PET-MAD-S 1.6 (machine-learned potential) predicts that 2H-SiC (space group P6_3mc) has a volume of 10 Å³/atom. As measured, it has a volume of 10.34 Å³/atom (diffraction).

RPBE+D3 predicts that CdAlGaTe4 (space group I-4) has a volume of 33 Å³/atom.

PBE+D3 predicts that GaAs has a volume of 24 Å³/atom. In experiments on GaAs (F-43m), the volume is 22.59 Å³/atom (diffraction).

SCC-DFTB (tight binding) predicts that Ag has a volume of 19 Å³/atom. When it is measured, the volume is 16.87 Å³/atom (diffraction).

PET-OMAD-S (machine-learned potential) gives AgCuZn (space group Imma) a volume of 15 Å³/atom.

DFT (PBE) gives Nowotny–Juza LiZnAs a volume of 18 Å³/atom.

bond-order (force field) gives Cd5SeTe4 (space group R3m) a volume of 33 Å³/atom.

DFT (PBEsol) predicts that Eu2Pt2Al5Ga (space group Amm2) has a volume of 19 Å³/atom.